DFT results

Lu2Pb2O7 (Fd-3m), on the lattice of Lu2Sn2O7; PBEsol (remark: doubtful); εs: 17.3
chalcopyrite zinc tin diarsenide, +0.5% isotropic strain within the (001) plane; optPBE-vdW; V/N: 26.9 Å^3/atom; vs lab value: unstrained ZnSnAs2 (I-42d): volume 25.04 Å³/atom (diffraction)
Fr2Tl3InCl6 (francium thallium indium chloride) (No. 38); r2SCAN (remark: doubtful: the cells may differ in a second way, such as a distortion that only some of them made, so their differences needn't come from the stated change); highest Γ-point phonon frequency of the simulation cell: 160.9 cm^-1
Ta-Cu-Al compound TaCu2Al (No. 65); vdW-DF3-opt1; V/N: 13.6 Å^3/atom
D022 VNi3, +0.75% isotropic strain within the (001) plane; MEAM (force field); V/N: 12.1 Å^3/atom; vs lab value: unstrained VNi3 (I4/mmm): volume 11.31 Å³/atom (diffraction)
InGa2BN4 (No. 160); r2SCAN; enthalpy of formation: -0.27 eV/atom
BaSrAuP (barium strontium gold phosphide) (No. 216); PBEsol; electron effective mass: 0.13 mₑ
InGaP2O8 (No. 5); PBE0; bulk modulus: 14 GPa
chalcopyrite beryllium silicon nitride (No. 122), -0.75% isotropic strain within the (100) plane; TASK; calculated band-gap energy: 4.77 eV
La-Hf-Ga compound LaHf2Ga2 (No. 139); PET-OMat-S (machine-learned potential); bulk modulus: 75 GPa
Cd5SSe2Te2 (No. 160); PBEsol (remark: without LO-TO splitting); maximum zone-center phonon frequency (no LO-TO splitting): 204 cm^-1
RuNi2Ga3 (P4/mmm); MACE-MPA-0 (machine-learned potential); enthalpy of formation: -0.37 eV/atom